DFT results

rutile SnO2, +1.5% biaxial strain in the (110) plane by PET-MAD-S 1.6+D3(BJ) (machine-learned potential) (remark: without LO-TO splitting) -> highest phonon wavenumber at q = 0 (without LO–TO splitting) 745 cm⁻¹ [measured: unstrained SnO2 (rutile, P42/mnm): highest zone-centre phonon = 779.5 cm⁻¹ (powder, 80 K, Raman spectroscopy)]
4H-SiC in P63mc, +0.5% biaxial strain in the (0001) plane by Tersoff (force field) (remark: without LO-TO splitting) -> highest phonon wavenumber at q = 0 (without LO–TO splitting) 985 cm⁻¹ [measured: unstrained SiC (3C (zinc blende), F-43m): highest zone-centre phonon = 797.5 cm⁻¹ (292 K, FTIR reflectance)]
NaLaPb2O6 (sodium lanthanum lead oxide) in P4/mmm, tetragonal by MACE-MPA-0 (machine-learned potential) (remark: without LO-TO splitting) -> highest phonon wavenumber at q = 0 (without LO–TO splitting) 600 cm⁻¹
ZrZn in Pm-3m by LDA (remark: without LO-TO splitting) -> highest phonon wavenumber at q = 0 (without LO–TO splitting) 182 cm⁻¹